When beryllonite (sodium beryllium phosphate) (P21/c, monoclinic) is calculated with BLYP (remark: of the electrons alone, at long wavelengths), the refractive index is 1.57 and the birefringence is 0.00998. Experimentally, it has a refractive index of 1.558 (beryllonite, at 589 nm, single listed index) and a size of the birefringence of 0.009 (beryllonite, single crystal, at 589 nm).
When Bi4O3(BO3)2 (P21/c, monoclinic) is calculated with PBE+D3 (remark: of the electrons alone, at long wavelengths), the refractive index is 2.35 and the birefringence is 0.0451.
We ran r2SCAN0 on alpha-bismuth tantalate (remark: of the electrons alone, at long wavelengths) and found that its refractive index is 2.18 and its birefringence is 0.0452.
We ran PBEsol on hexagonal perovskite Ba5Ta4O15 (remark: of the electrons alone, at long wavelengths) and found that its refractive index is 2.20 and its birefringence is 0.115.
When yttrium gallium garnet (Ia-3d, cubic) (on the r2SCAN+rVV10 structure) is calculated with r²SCAN (remark: of the electrons alone, at long wavelengths), the refractive index is 1.96 and the birefringence is 0.000. Measurements on Y3Ga5O12 (Ia-3d) find a refractive index of 1.93 (single crystal, at 633 nm).
When phenacite (beryllium silicate) is calculated with r2SCAN+D3 (remark: of the electrons alone, at long wavelengths), the refractive index is 1.66 and the birefringence is 0.0143. Experimentally, it has a refractive index of 1.654 (phenacite, at 589 nm, single listed index) and a size of the birefringence of 0.016 (phenakite, single crystal, at 589 nm).
When DyFeO3 (Pnma) (on the r2SCAN+D4 structure) is calculated with HSE06 (remark: on the structure from r²SCAN+D4, of the electrons alone, at long wavelengths), the refractive index is 2.23 and the birefringence is 0.0512. In the lab, DyFeO3 (Pnma) shows a size of the birefringence of 0.034 (orthorhombic perovskite, at 633 nm).
When CdCl2-type nickel chloride (R-3m, rhombohedral) (on the r2SCAN+U+rVV10 structure) is calculated with r2SCAN+U+rVV10 with independent particles and r2SCAN+U+rVV10's gap, at long wavelengths, the refractive index is 2.01 and the birefringence is 0.0801.
We ran PBEsol on YAP (yttrium orthoaluminate) (remark: of the electrons alone, at long wavelengths) and found that its refractive index is 2.04 and its birefringence is 0.0367. As measured, it has a refractive index of 1.938 (at 589 nm) and a size of the birefringence of 0.017 (single crystal, at 589 nm).
When the barium vanadium oxide Ba3V4O13 (C2/c, monoclinic) (on the r2SCAN+rVV10 structure) is calculated with r²SCAN (remark: of the electrons alone, at long wavelengths), the refractive index is 1.84 and the birefringence is 0.0571.
When cubic perovskite rubidium manganese fluoride (on the r2SCAN+U structure) is calculated with PBEsol (remark: on the structure from r²SCAN+U, of the electrons alone, at long wavelengths), the refractive index is 1.66 and the birefringence is 0.000. Measurements on RbMnF3 (Pm-3m) find a refractive index of 1.483 (powder, at 589 nm, grain immersion).
When orthorhombic samarium aluminate is calculated with revPBE+D3 (remark: of the electrons alone, at long wavelengths), the refractive index is 2.09 and the birefringence is 0.0427.